First-principles data

At the HSE06 level, CoCu3 (Cmcm, orthorhombic) (FM configuration) (remark: doubtful) shows a net spin moment of 0.52 μB per atom.

According to r2SCAN, Co7Zr (Fm-3m, cubic) has a net spin moment of 1.32 μB per atom.

According to WC, AgCo2Cu (R-3m, rhombohedral) (90° spin spiral) has a net spin moment of 0.00 μB per atom.

At the PBEsol level, MnO4Ti (P21/c, monoclinic) (-1% equibiaxial strain in (001)) shows a net spin moment of 0.00 μB per atom.

According to r2SCAN+D3(BJ), TaWV2S8 (Pmm2) (spins ferromagnetic) has a net spin moment of 0.22 μB per atom.

At the LDA level, Ag3Bi2Ce (P-3m1, trigonal) shows a net spin moment of 0.16 μB per atom.

At the PBEsol+SOC level, BiTeU (P4/nmm, tetragonal) (+3% equibiaxial strain in (001)) shows a net spin moment of 0.74 μB per atom. Experimentally, unstrained BiTeU (P4/nmm) has a saturation moment per atom of 0.7333 μB (single crystal, along c, 2 K, VSM magnetisation against field).

At the r2SCAN level, B2 AuTi (Pm-3m, cubic) (remark: doubtful) shows a net spin moment of 0.56 μB per atom.